Calculated properties

With r²SCAN, we obtain for CsClF6 (R-3) a volume of 17.2 Å^3/atom.

Calculations on Mg3HfPd4 (P4/mmm) with PET-OMat-S (machine-learned potential) yield a volume of 16.9 Å^3/atom.

Calculations on CuAu-ordered copper indium sulfide with OFR2 yield a volume of 20.9 Å^3/atom. Experimentally, CuInS2 (I-42d) has a volume of 21.04 Å³/atom (diffraction).

Calculations on chalcopyrite zinc silicon nitride with GGA-PBEsol yield a volume of 10.2 Å^3/atom.

With PET-OMat-S (machine-learned potential), we obtain for rocksalt strontium selenide (Fm-3m) a volume of 31.3 Å^3/atom. When SrSe (Fm-3m) is measured, the volume is 30.23 Å³/atom (diffraction).

With r²SCAN+D3(BJ), we obtain for ZrW2S6 (zirconium tungsten sulfide) (C2/m) a volume of 19.7 Å^3/atom.

With PET-MAD-S 1.6 (machine-learned potential), we obtain for barium sulfate (Cmcm) a volume of 16.9 Å^3/atom. Measurements on BaSO4 (Pnma) find a volume of 14.45 Å³/atom (diffraction).

With PET-OMAD-S (machine-learned potential), we obtain for intermetallic Ru2Rh (P6_3/mmc) a volume of 13.3 Å^3/atom.

With LDA+U, we obtain for NaDyS2 (sodium dysprosium sulfide) (R-3m) a volume of 21.2 Å^3/atom.

Calculations on intermetallic PdAu2In (Fm-3m) with HSE yield a volume of 17.6 Å^3/atom.

Calculations on rhombohedral BiFeO3 (R3c) (-0.5% uniaxial strain along [0001]) with MACE-MPA-0 (machine-learned potential) yield a volume of 13.1 Å^3/atom. In experiments on unstrained BiFeO3 (R3c), the volume is 12.46 Å³/atom (298 K, diffraction).

With HISS, we obtain for Ba2PdO3 (Immm) a volume of 17.2 Å^3/atom. As measured, it has a volume of 17.39 Å³/atom (diffraction).

With MACE-MPA-0 (machine-learned potential), we obtain for intermetallic BaPt3 (R-3m) (uniaxial strain ∥ [11-20]: -1.5%) a volume of 24.9 Å^3/atom.

Calculations on Ta4GaC2As (P-6m2) with DFT-LDA yield a volume of 13.8 Å^3/atom.

Calculations on Cr3PdN (chromium palladium nitride) (Pm-3m) with HSE yield a volume of 10.9 Å^3/atom.

Calculations on GaBNAs (Pmc2_1) with BEEF-vdW yield a volume of 13.2 Å^3/atom.

With r²SCAN, we obtain for In2GaAl2Sb5 (R3m) a volume of 31.6 Å^3/atom.

Calculations on W2AlC (tungsten aluminum carbide) (P6_3/mmc) with PET-MAD-S 1.6 (machine-learned potential) yield a volume of 13.2 Å^3/atom.

With HSE, we obtain for Ga2SbS4 (I4/m) (+0.8% equibiaxial strain in (001)) a volume of 24.7 Å^3/atom.

With optB88-vdW, we obtain for K3Nb2BiO9 (potassium niobium bismuth oxide) (P-3m1) a volume of 13.7 Å^3/atom.

Calculations on Ba2MgIn3 (Cm) (at 0.5 GPa) with HSE yield a volume of 32.6 Å^3/atom.

Calculations on Ca2Pd2Ru2Si3Ge (C2) with PET-OMat-S (machine-learned potential) yield a volume of 17.5 Å^3/atom.

Calculations on Rb2CdF4 (rubidium cadmium fluoride) (I4/mmm) (+0.8% equibiaxial strain in (001)) with GGA-PBEsol yield a volume of 19.4 Å^3/atom.

Calculations on PtSO4 (I-4) with GGA-PBEsol yield a volume of 12.2 Å^3/atom.